Q: What does r2SCAN+rVV10 give for SiOF6 in Cm?
A: The shear elastic modulus is 6 GPa and the E-modulus is 15 GPa.

Q: What does r2SCAN+rVV10 give for 3R-AgScO2?
A: The shear elastic modulus is 38 GPa and the E-modulus is 106 GPa.

Task: estimate the r²SCAN result for Li7Sr3Mg3O3F13 in P4/nmm.
Answer: shear elastic modulus 52 GPa and E-modulus 128 GPa

Q: What does a learned potential, Reuss's bound at 300 K, on a structure that the potential relaxed and DFT didn't give for Sc3TaS7 in Cccm?
A: The Reuss bulk modulus at 300 K from a machine-learning interatomic potential is 36.2 GPa.

Task: estimate the r2SCANh result for NdTiTaO6 in P312.
Answer: mass per unit volume 6.60 g/cm³ and energy relative to the most stable decomposition products 37 meV/atom

Task: estimate the r²SCAN result for BaTaN2 in P4/nmm.
Answer: maximum on-site magnetic moment 0.09 μ_B and unsigned degree of spin polarisation at EF 0.00 %

Task: estimate the r²SCAN result for Mg2Ni9Ga8 in R-3m.
Answer: ρel-ph (T = 300 K, lowest-resistivity direction) 4.01 μΩ cm, ratio of the largest to the smallest principal resistivity 7.54, phonon contribution to the resistivity at 77 K (Ziman formula, r2SCAN meta-GGA) 1.38 μΩ cm, phonon-limited temperature coefficient of resistivity α (r2SCAN, 300 K) 0.367 % per K, electron transport lifetime τtr at 300 K (Drude model, r2SCAN) 21.5 fs and r2SCAN plasma frequency 4.89 eV

Q: What does GGA-PBEsol give for Y2Si7O2 in R-3m?
A: The net magnetic moment μ is 0.00 μB/atom.

Q: What does the Bethe-Salpeter equation (on r2SCAN's bands) give for HgH2PO4 in P21/c?
A: The S1 exciton binding energy (BSE) is 1.053 eV, the energy of the first bright exciton relative to the lowest singlet exciton is 0.000 meV, the energy of the first non-dark singlet exciton relative to the lowest singlet is 0.000 meV, the total oscillator strength of the first bright excitonic transition is 0.20 per nm³, the oscillator strength of the first bright exciton along its strongest polarization direction is 0.6 per nm³ and the singlet–triplet energy gap ΔEST is 775.5 meV.

Q: What does r²SCAN give for Sr2LaAlGe2O9 in C2/c?
A: The bulk elastic modulus is 77 GPa.

Task: estimate the r²SCAN result for the kesterite Cu2ZnSiS4(1 1 0) surface in I-4.
Answer: surface energy σ 0.71 J/m²

Task: estimate the r²SCAN result for the Fe2Pd(0 1 0) surface in Immm.
Answer: surface energy σ 2.02 J/m²

Task: estimate the r²SCAN result for Mn2Fe2AsSe2 in P21/m.
Answer: mass per unit volume 6.16 g/cm³, energy relative to the most stable decomposition products 62 meV/atom, cohesion energy 3.90 eV/atom and Fermi-level density of states 0.20 per eV per atom

Q: What does r²SCAN give for WAl2C2O in R3m?
A: The V/N is 11.1 Å^3/atom.

Q: What does HSEsol give for La2YTa2SbO12 in C2/c (remark: without LO-TO splitting)?
A: The highest Γ-point phonon frequency is 830 cm⁻¹.

Task: estimate the r2SCAN+rVV10 result for Ru2NbIn in Fm-3m.
Answer: bulk elastic modulus 237 GPa

Q: What does r²SCAN give for Y2W3O12 in C2/c?
A: The mass per unit volume is 6.68 g/cm³, the energy relative to the most stable decomposition products is -19 meV/atom and the cohesion energy is 6.76 eV/atom.
Experimentally, Y2W3O12 (Pbcn) has a density of 4.4 g/cm³.

Q: What does r²SCAN give for Ba3Pt in Pnma?
A: The net magnetic moment μ is 0.00 μB/atom.

Task: estimate the r2SCAN+rVV10 result for Nd2Bi in I4/mmm (remark: 4f moments left out).
Answer: maximum on-site magnetic moment 0.25 μ_B, magnetization 0.10 T, unsigned degree of spin polarisation at EF 34 % and energy of the lowest non-ferromagnetic order relative to the ferromagnetic state 7 meV per magnetic atom

Q: What does Boltzmann equation in the hybrid HSE06 give for Ba2Sc2SnS6 in P-1 (temperature: 300)?
A: The mode-averaged phonon linewidth normalized by frequency at 300 K with the HSE06 hybrid functional is 9.2 %.

Task: estimate the r2SCAN+rVV10 result for Ga2Te5 in P4/nnc.
Answer: ΔHf -0.26 eV/atom

Q: What does r2SCAN+U give for Ba7Mn4O15 in P21/c?
A: The maximum on-site magnetic moment is 2.52 μ_B, the magnetization is 0.00 T and the energy of the lowest non-ferromagnetic order relative to the ferromagnetic state is -20 meV per magnetic atom.

Task: estimate the r2SCAN+rVV10 result for the (001) surface of Li2SnS3 in C2/m.
Answer: surface energy σ 0.58 J/m²

Q: What does r2SCAN+rVV10 give for Nb5O8F7 in C2/m?
A: The V/N is 15.3 Å^3/atom.

Task: estimate the r²SCAN result for Sr2YN2 in R-3m.
Answer: ρel-ph (T = 300 K, lowest-resistivity direction) 3.99 μΩ cm

Q: What does r2SCAN+U give for CuO in C2/c?
A: The mass per unit volume is 6.60 g/cm³ and the energy relative to the most stable decomposition products is 39 meV/atom.
In the lab, CuO (tenorite, C2/c) shows a density of 6.5 g/cm³.

Q: What does r²SCAN give for the Ni2NbAl(2 1 1) surface in Fm-3m (nonmagnetic calculation)?
A: The surface energy σ is 2.35 J/m².

Task: estimate the r²SCAN result for Mn2B2H in I41/amd.
Answer: ΔHf -0.15 eV/atom

Task: estimate the HSE result for BiInS3 in Pnma.
Answer: calculated band-gap energy 2.17 eV
In the lab, BiInS3 (Pnma) shows a band gap of 1.3 eV (film, 500 nm, optical absorption).

Q: What does rev-vdW-DF2 give for NF3 in P213?
A: The net magnetic moment μ is 0.00 μB/atom.

Q: What does r²SCAN give for the (0001) surface of CdGe2Se2 in P-3m1?
A: The E_vac − EF is 4.03 eV.

Task: estimate the r2SCANh result for Li5Nb5WO18 in P1.
Answer: calculated band-gap energy 5.17 eV